{"compound": "RbKSc2As2O", "space_group": "I4mm", "system": "(100) surface, 8.7 Å film", "method": "HSE12s", "ionization energy [eV]": 2.05}
{"compound": "tetragonal Cl3 K1 Mn1", "space_group": "P4/mbm", "system": "(100) surface plane, 6.9 Å thick", "method": "PBEsol", "remark": "not the ground state", "ionization energy [eV]": 4.76}
{"compound": "monoclinic ordered BeHg0.5Zn0.5S2", "space_group": "Cm", "system": "(010) surface plane, 3.7 Å thick", "method": "r2SCAN", "ionization energy [eV]": 6.71}
{"compound": "tetragonal ordered Cd0.2Zn0.8S0.6Se0.4", "space_group": "I-4m2", "system": "(100) surface plane, 3.9 Å thick", "method": "r2SCAN", "ionization energy [eV]": 5.70}
{"compound": "trigonal ordered Cd0.75Hg0.25S0.5Te0.5", "space_group": "P3m1", "system": "(11-20) surface plane, 4.4 Å thick", "method": "r2SCAN+D3(BJ)", "ionization energy [eV]": 5.87}
{"compound": "monoclinic Bi1 Br1 Mn1 S2", "space_group": "C2/m", "system": "(100) surface plane, 12.5 Å thick", "method": "r2SCAN", "remark": "not the ground state", "ionization energy [eV]": 4.37}
{"compound": "As1 Ba1 Ca1 F1", "system": "(101) film, thickness ≈ 8 Å, indices referred to the ordered cell, Pb substituted for the outermost Ca", "method": "sX-LDA", "ionization energy [eV]": 4.01}
{"compound": "tetragonal ordered In0.2Ga0.8P0.4As0.6", "space_group": "I-4m2", "system": "(100) surface plane, 6.0 Å thick", "method": "HSE06", "ionization energy [eV]": 5.44}
{"compound": "tetragonal Br2 Cl4 K2 Mn1", "space_group": "I4/mmm", "system": "(101) surface plane, 5.7 Å thick", "method": "PBEsol+U+SOC", "ionization energy [eV]": 6.37}
{"compound": "orthorhombic Ge1 Se1", "space_group": "Imm2", "system": "(010) surface plane, 15.8 Å thick", "method": "HSE06", "ionization energy [eV]": 5.38, "experimental value": "Ge1 Se1 (orthorhombic (GeS-type, Pnma)): ionisation energy 5.47 eV (photoemission)"}
{"compound": "SnSiGe2", "space_group": "Imm2", "system": "(110) surface, 11.8 Å film, hydrogen-capped", "method": "LAK", "ionization energy [eV]": 4.66}
{"compound": "trigonal ordered AlAs0.5Sb0.5", "space_group": "P3m1", "system": "(11-20) surface plane, 4.2 Å thick", "method": "LDA", "ionization energy [eV]": 5.65}
{"compound": "hexagonal At2 Pb1", "space_group": "P63mc", "system": "sheet, 4 layers thick", "method": "SCAN", "ionization energy [eV]": 5.88}
{"compound": "orthorhombic Cl2 Li1 O4 Sb3", "space_group": "Amm2", "system": "(110) surface plane, 3.7 Å thick", "method": "PBEsol+D3", "ionization energy [eV]": 5.42}
{"compound": "orthorhombic Ge1 O2", "space_group": "Pnma", "system": "(100) surface plane, 9.7 Å thick", "method": "revTPSS", "ionization energy [eV]": 6.99}
{"compound": "Br2 Pt1 Se2", "system": "neutral Br vacancy in a sheet, 20 atoms/cell", "method": "r2SCAN", "remark": "doubtful", "ionization energy [eV]": 6.39}